When Mn2SiO4 (Pnma) is measured, the formation enthalpy is -1730.5 kJ/mol (298 K).
Q: What does revTPSS give for Mn₂SiO₄ (Pnma, no. 62)?
A: The ΔEf is -2.0 eV per atom.

Task: estimate the r²SCAN+D3 result for tetragonal CsAuCl₃ perovskite.
Answer: ΔEf -1.3 eV per atom

When ZrNi (Cmcm) is measured, the formation enthalpy is -101 kJ/mol, or -0.523 eV per atom (give or take 0.016, by direct synthesis calorimetry).
Task: estimate the MS2 result for B33 ZrNi (Cmcm).
Answer: ΔEf -0.4 eV per atom

Task: estimate the BEEF-vdW result for Li₂GeO₃ (Cmc2₁, no. 36).
Answer: ΔEf -2.0 eV per atom